Within PBEsol on HSE06 bands with spin–orbit coupling, ordered In0.5Al0.5N (space group No. 156) (-0.8% biaxial strain in the (0001) plane) is found to have a μn (directional avg., T = 300 K) of 875.8 cm² V⁻¹ s⁻¹, an average electron mobility in the strained plane at room temperature of 818.2 cm² V⁻¹ s⁻¹, an electron mobility μ⊥ (perpendicular to the strained plane, T = 300 K) of 990.9 cm² V⁻¹ s⁻¹, a directionally averaged hole mobility at room temperature of 33.97 cm² V⁻¹ s⁻¹, an average μh in the strain plane at room temperature of 43.67 cm² V⁻¹ s⁻¹ and a hole mobility perpendicular to the strained plane at room temperature of 14.56 cm² V⁻¹ s⁻¹.
zincblende carborundum (-2.4% uniaxial strain along [110]) was studied in PBEsol on HSE06 bands with spin–orbit coupling, where its μn (directional avg., T = 300 K) equals 2368 cm² V⁻¹ s⁻¹, its electron mobility parallel to the applied stress at room temperature equals 2024 cm² V⁻¹ s⁻¹, its mean transverse electron mobility (⊥ to the loading axis, 300 K) equals 2540 cm² V⁻¹ s⁻¹, its directionally averaged hole mobility at room temperature equals 380.8 cm² V⁻¹ s⁻¹, its longitudinal hole mobility μh (along the stress, T = 300 K) equals 800.2 cm² V⁻¹ s⁻¹ and its mean hole mobility transverse to the applied stress at room temperature equals 171.1 cm² V⁻¹ s⁻¹. Measurements on SiC (3C, F-43m) find a hole mobility of 0.005 m²/(V s) (300 K, undoped). Measurements on unstrained SiC (β, F-43m) find an electron mobility of 0.1 m²/(V s) (300 K, intrinsic).
diamond-cubic germanium (space group No. 227) (at 4 GPa) was studied in PBEsol on HSE06 bands with spin–orbit coupling, where its μn (directional avg., T = 300 K) equals 853.0 cm² V⁻¹ s⁻¹ and its directionally averaged hole mobility at room temperature equals 2055 cm² V⁻¹ s⁻¹. When Ge (Fd-3m) at ambient pressure is measured, the electron mobility is 3900 cm²/(V s) (low field) and the hole mobility is 1900 cm²/(V s) (bulk).
Within PBEsol on HSE06 bands with spin–orbit coupling, GaAl2N3 (space group I4/mmm) (-0.75% biaxial strain in the (100) plane) is found to have a μn (directional avg., T = 300 K) of 332.4 cm² V⁻¹ s⁻¹, an average electron mobility in the strained plane at room temperature of 318.8 cm² V⁻¹ s⁻¹, an electron mobility μ⊥ (perpendicular to the strained plane, T = 300 K) of 359.7 cm² V⁻¹ s⁻¹, a directionally averaged hole mobility at room temperature of 145.6 cm² V⁻¹ s⁻¹, an average μh in the strain plane at room temperature of 152.7 cm² V⁻¹ s⁻¹ and a hole mobility perpendicular to the strained plane at room temperature of 131.4 cm² V⁻¹ s⁻¹.
Within PBEsol on HSE06 bands with spin–orbit coupling, ordered Ga0.25Al0.75N (space group No. 121) is found to have a μn (directional avg., T = 300 K) of 444.5 cm² V⁻¹ s⁻¹, a μe,ab (300 K) of 434.6 cm² V⁻¹ s⁻¹, an electron mobility (∥ c, 300 K) of 464.1 cm² V⁻¹ s⁻¹, an average electron mobility in the strained plane at room temperature of 449.4 cm² V⁻¹ s⁻¹, an electron mobility μ⊥ (perpendicular to the strained plane, T = 300 K) of 434.6 cm² V⁻¹ s⁻¹ and a directionally averaged hole mobility at room temperature of 30.76 cm² V⁻¹ s⁻¹. When Ga0.25Al0.75N (alloy, P63mc) is measured, the electron mobility is 21.1 cm²/(V s) (film, 9.5e+18 carriers per cm³, n-type, Si-doped) and the electron mobility is 24 cm²/(V s) (film, 7.3e+18 carriers per cm³, n-type, Si-doped).
Mg2Si (space group Fm-3m) (+3% uniaxial strain along [001]) was studied in PBEsol on HSE06 bands with spin–orbit coupling, where its μn (directional avg., T = 300 K) equals 445.3 cm² V⁻¹ s⁻¹, its electron mobility parallel to the applied stress at room temperature equals 517.5 cm² V⁻¹ s⁻¹, its mean transverse electron mobility (⊥ to the loading axis, 300 K) equals 409.2 cm² V⁻¹ s⁻¹, its directionally averaged hole mobility at room temperature equals 215.2 cm² V⁻¹ s⁻¹, its longitudinal hole mobility μh (along the stress, T = 300 K) equals 189.3 cm² V⁻¹ s⁻¹ and its mean hole mobility transverse to the applied stress at room temperature equals 228.2 cm² V⁻¹ s⁻¹. In the lab, unstrained Mg2Si (Fm-3m) shows an electron mobility of 350 cm²/(V s) (single crystal, 300 K, Hall mobility) and a hole mobility of 65 cm²/(V s) (300 K, Hall mobility).
Within PBEsol on HSE06 bands with spin–orbit coupling, MgGeN2 (magnesium germanium nitride) (space group No. 156) (-1.5% biaxial strain in the (0001) plane) is found to have a μn (directional avg., T = 300 K) of 576.6 cm² V⁻¹ s⁻¹, an average electron mobility in the strained plane at room temperature of 618.0 cm² V⁻¹ s⁻¹ and an electron mobility μ⊥ (perpendicular to the strained plane, T = 300 K) of 494.0 cm² V⁻¹ s⁻¹.
wurtzite CdTe (space group P63mc) was studied in PBEsol on HSE06 bands with spin–orbit coupling, where its μn (directional avg., T = 300 K) equals 1284 cm² V⁻¹ s⁻¹, its μe,ab (300 K) equals 1262 cm² V⁻¹ s⁻¹, its electron mobility (∥ c, 300 K) equals 1330 cm² V⁻¹ s⁻¹, its directionally averaged hole mobility at room temperature equals 91.51 cm² V⁻¹ s⁻¹, its hole mobility perpendicular to the c axis at room temperature equals 102.9 cm² V⁻¹ s⁻¹ and its hole drift mobility μp (∥ c, T = 300 K) equals 68.72 cm² V⁻¹ s⁻¹. In experiments on CdTe (F-43m), the electron mobility is 1100 cm²/(V s) (300 K). In experiments on CdTe (phase not stated), the electron mobility is 0.105 m²/(V s) (300 K, high-purity, zone refined) and the hole mobility is 100 cm²/(V s) (298 K, intrinsic, nominal value). In experiments on CdTe (zinc blende, F-43m), the hole mobility is 100 cm²/(V s) (approximate).
B3 beryllium selenide (-0.75% biaxial strain in the (001) plane) was studied in PBEsol on HSE06 bands with spin–orbit coupling, where its μn (directional avg., T = 300 K) equals 619.1 cm² V⁻¹ s⁻¹, its average electron mobility in the strained plane at room temperature equals 532.4 cm² V⁻¹ s⁻¹, its electron mobility μ⊥ (perpendicular to the strained plane, T = 300 K) equals 792.5 cm² V⁻¹ s⁻¹, its directionally averaged hole mobility at room temperature equals 317.0 cm² V⁻¹ s⁻¹, its average μh in the strain plane at room temperature equals 328.0 cm² V⁻¹ s⁻¹ and its hole mobility perpendicular to the strained plane at room temperature equals 295.1 cm² V⁻¹ s⁻¹.
T2-MgAl2C2 (-1% uniaxial strain along [11-20]) was studied in PBEsol on HSE06 bands with spin–orbit coupling, where its μn (directional avg., T = 300 K) equals 223.8 cm² V⁻¹ s⁻¹, its electron mobility parallel to the applied stress at room temperature equals 216.5 cm² V⁻¹ s⁻¹, its mean transverse electron mobility (⊥ to the loading axis, 300 K) equals 227.6 cm² V⁻¹ s⁻¹, its directionally averaged hole mobility at room temperature equals 57.52 cm² V⁻¹ s⁻¹, its longitudinal hole mobility μh (along the stress, T = 300 K) equals 26.59 cm² V⁻¹ s⁻¹ and its mean hole mobility transverse to the applied stress at room temperature equals 72.98 cm² V⁻¹ s⁻¹.
Within PBEsol on HSE06 bands with spin–orbit coupling, ordered Mg0.5Zn0.5O (space group No. 156) (+1% biaxial strain in the (0001) plane) is found to have a μn (directional avg., T = 300 K) of 174.7 cm² V⁻¹ s⁻¹, an average electron mobility in the strained plane at room temperature of 201.2 cm² V⁻¹ s⁻¹ and an electron mobility μ⊥ (perpendicular to the strained plane, T = 300 K) of 121.7 cm² V⁻¹ s⁻¹.
Within PBEsol on HSE06 bands with spin–orbit coupling, Ga2AlN3 (space group No. 119) (-1% biaxial strain in the (001) plane) is found to have a μn (directional avg., T = 300 K) of 1169 cm² V⁻¹ s⁻¹, an average electron mobility in the strained plane at room temperature of 1158 cm² V⁻¹ s⁻¹, an electron mobility μ⊥ (perpendicular to the strained plane, T = 300 K) of 1192 cm² V⁻¹ s⁻¹, a directionally averaged hole mobility at room temperature of 85.01 cm² V⁻¹ s⁻¹, an average μh in the strain plane at room temperature of 91.68 cm² V⁻¹ s⁻¹ and a hole mobility perpendicular to the strained plane at room temperature of 71.67 cm² V⁻¹ s⁻¹.
Within PBEsol on HSE06 bands with spin–orbit coupling, zinc-blende AlAs (space group F-43m) (-1.5% biaxial strain in the (001) plane) is found to have a μn (directional avg., T = 300 K) of 529.1 cm² V⁻¹ s⁻¹, an average electron mobility in the strained plane at room temperature of 458.1 cm² V⁻¹ s⁻¹, an electron mobility μ⊥ (perpendicular to the strained plane, T = 300 K) of 671.1 cm² V⁻¹ s⁻¹, a directionally averaged hole mobility at room temperature of 301.0 cm² V⁻¹ s⁻¹, an average μh in the strain plane at room temperature of 337.0 cm² V⁻¹ s⁻¹ and a hole mobility perpendicular to the strained plane at room temperature of 228.9 cm² V⁻¹ s⁻¹. Experimentally, unstrained AlAs (zincblende, F-43m) has an electron mobility of 294 cm²/(V s) (300 K, drift mobility) and a hole mobility of 200 cm²/(V s) (300 K, intrinsic).
Within PBEsol on HSE06 bands with spin–orbit coupling, ordered Sc0.5Al0.5N (space group No. 115) (-0.8% biaxial strain in the (001) plane) (remark: doubtful) is found to have a μn (directional avg., T = 300 K) of 265.8 cm² V⁻¹ s⁻¹, an average electron mobility in the strained plane at room temperature of 284.4 cm² V⁻¹ s⁻¹, an electron mobility μ⊥ (perpendicular to the strained plane, T = 300 K) of 228.7 cm² V⁻¹ s⁻¹, a directionally averaged hole mobility at room temperature of 55.14 cm² V⁻¹ s⁻¹, an average μh in the strain plane at room temperature of 31.80 cm² V⁻¹ s⁻¹ and a hole mobility perpendicular to the strained plane at room temperature of 101.8 cm² V⁻¹ s⁻¹.
KYS2 (space group R-3m) (-0.75% biaxial strain in the (0001) plane) was studied in PBEsol on HSE06 bands with spin–orbit coupling, where its μn (directional avg., T = 300 K) equals 37.10 cm² V⁻¹ s⁻¹, its average electron mobility in the strained plane at room temperature equals 41.00 cm² V⁻¹ s⁻¹ and its electron mobility μ⊥ (perpendicular to the strained plane, T = 300 K) equals 29.30 cm² V⁻¹ s⁻¹.
Within PBEsol on HSE06 bands with spin–orbit coupling, Na2HgO2 (space group No. 139) (-4.5% biaxial strain in the (001) plane) is found to have a μn (directional avg., T = 300 K) of 26.49 cm² V⁻¹ s⁻¹, an average electron mobility in the strained plane at room temperature of 39.08 cm² V⁻¹ s⁻¹ and an electron mobility μ⊥ (perpendicular to the strained plane, T = 300 K) of 1.301 cm² V⁻¹ s⁻¹.